DFT results

Within vdW-DF-cx, CuIrSc2 in Fm-3m, #225 is found to have an average DOS within approximately ±0.2 eV of the Fermi level of 0.582 states/eV per atom and an avg. Fermi velocity v_F of 4.880 10⁵ m/s.
InB4P5 in Imm2, #44 was studied in r2SCAN+SOC, where its average DOS within approximately ±0.2 eV of the Fermi level equals 0.037 states/eV per atom.
Zr3PtRh2Zn3 in P-62m was studied in DFT (PBEsol) (remark: without LO-TO splitting), where its top zone-centre optical mode equals 220 cm-1.
Hg3Cd5S8 in P3m1, #156 was studied in r2SCAN meta-GGA (remark: without LO-TO splitting), where its top zone-centre optical mode equals 293 cm-1.
Within rev-vdW-DF2, Sr2RhAl in R3m is found to have an atomic volume of 32.2 Å3/atom.
Within DFT (PBEsol), ScBiS3 in P2_1/m, #11 is found to have a bulk modulus B_0 of 34 GPa.
Within AM05, zincblende cadmium selenide (-0.8% uniaxial strain along [111]) is found to have an energy relative to the unstrained structure of 0.192 meV atom⁻¹ and a σ (uniaxial, tension positive) of -0.481 GPa.
Within rVV10, AuTi2 in I4/mmm, #139 is found to have a minimum optical phonon frequency ω_min at the Γ point (imaginary modes negative) of 116.7 cm-1.
Cu2AlIr in P4mm, #99 was studied in r2SCAN meta-GGA, where its atomic volume equals 12.6 Å3/atom.
CoNbTi4 in P4/mmm, #123 was studied in HSE06 hybrid DFT, where its atomic volume equals 16.2 Å3/atom.
Si3C2Ge in I-4m2, #119 was studied in PET-MAD-S 1.6 (machine-learned potential), where its Hill shear modulus equals 96.58 GPa, its Young's modulus E in the Hill approximation equals 242.0 GPa, its C11 equals 272.1 GPa, its C12 equals 97.65 GPa, its C13 equals 109.2 GPa and its C33 equals 295.2 GPa.
Within r2SCAN+SOC, PtLuP in P-6m2, #187 is found to have an atomic volume of 18.1 Å3/atom.
Within optB86b-vdW, TiS2 (titanium disulfide) in P4_2/mnm, #136 (at 6 GPa) (remark: without LO-TO splitting) is found to have a top zone-centre optical mode of 436 cm-1.
InRb2H5 in I4mm, #107 was studied in WC, where its minimum optical phonon frequency ω_min at the Γ point (imaginary modes negative) equals -197.9 cm-1.
BeS (beryllium sulfide) in P-3m1, #164 was studied in HSE06+D3, where its theoretical VBM–CBM gap equals 4.64 eV. Measurements on BeS (F-43m) find a band gap of 5.5 eV.
Within DFT (PBEsol), AlAgMg2Se4 in I-42m, #121 (+0.8% biaxial strain in the (001) plane) is found to have an energy relative to the unstrained structure of 0.461 meV atom⁻¹ and a mean in-plane stress σ_∥ (positive = tensile) of 0.366 GPa.
AlGaIn2Sb2P2 in P1, #1 was studied in optB86b-vdW (remark: doubtful: it includes the strain energy of another functional's geometry), where its formation energy equals -0.20 eV per atom.
Within DFT (PBEsol), Ni8Pd in I4/mmm, #139 (remark: without LO-TO splitting) is found to have a top zone-centre optical mode of 281 cm-1.
Within r2SCAN meta-GGA, Fe3WSi2 in P4/mmm, #123 is found to have an atomic volume of 11.0 Å3/atom.
hcp aluminum (+2.4% shear strain between [1-100] and [0001]) was studied in PET-OMAD-S (machine-learned potential), where its minimum optical phonon frequency ω_min at the Γ point (imaginary modes negative) equals 132.4 cm-1.
Within PET-MAD-S 1.6 (machine-learned potential), GaRuSr2 in R3m, #160 (+1.5% biaxial strain in the (0001) plane) (remark: without LO-TO splitting) is found to have a top zone-centre optical mode of 214 cm-1.
AuLaNaP in F-43m, #216 was studied in MGGAC, where its CBM effective mass equals 0.20 m₀.
Pt2WNb in Pmmm, #47 was studied in SevenNet-0 (machine-learned potential), where its atomic volume equals 15.9 Å3/atom.
Within HSE06 hybrid DFT, KRb3Ag4Se4 in I4mm (+3.6% shear strain between [001] and [110]) is found to have a theoretical VBM–CBM gap of 1.38 eV.
Al4Pt2Ru in R-3m, #166 (+2% uniaxial strain along [0001]) was studied in DFT (PBEsol), where its minimum optical phonon frequency ω_min at the Γ point (imaginary modes negative) equals 93.48 cm-1.
Within rev-vdW-DF2, rocksalt lead selenide in Fm-3m, #225 (-1% biaxial strain in the (110) plane) is found to have an atomic volume of 29.0 Å3/atom. As measured, unstrained PbSe (Fm-3m) has a volume of 28.67 Å³/atom (298 K, diffraction).
Within HISS, AlB2-type chromium diboride (+0.75% shear strain between [1-100] and [11-20]) is found to have a magnetic moment of 0.79 μB per atom.
Within r2SCAN meta-GGA, RbScO2 in P6_3/mmc, #194 (remark: without LO-TO splitting) is found to have a top zone-centre optical mode of 611 cm-1.
Within HSE06 hybrid DFT, Ag4ScMg3 in P4/mmm, #123 is found to have an average DOS within approximately ±0.2 eV of the Fermi level of 0.371 states/eV per atom.
TlLa2Te in Cmcm, #63 was studied in PET-MAD-S 1.6 (machine-learned potential), where its atomic volume equals 33.3 Å3/atom.
Within DFT (PBEsol), TbCsS2 in P6_3/mmc, #194 is found to have a formation energy of -1.88 eV per atom.
Within OFR2, ZnCd2MgO4 in P3m1, #156 is found to have a theoretical minimum direct band gap of 0.163 eV.